How well do first-principles methods describe beta-NaLiSO4 (P31c)?

Volume: calculated: DFT-r2SCAN 11.71 Å³/atom | experiment: 11.83 Å³/atom (296 K, diffraction)
Density: calculated: DFT-r2SCAN 2.55 g/cm³ | experiment: 2.54 g/cm³ (hexagonal)